Computed values

Within PBEsol, ScAg2Al (Fm-3m) is found to have a volume of 17.3 Å³/atom. Experiment gives it a volume of 17.68 Å³/atom (diffraction).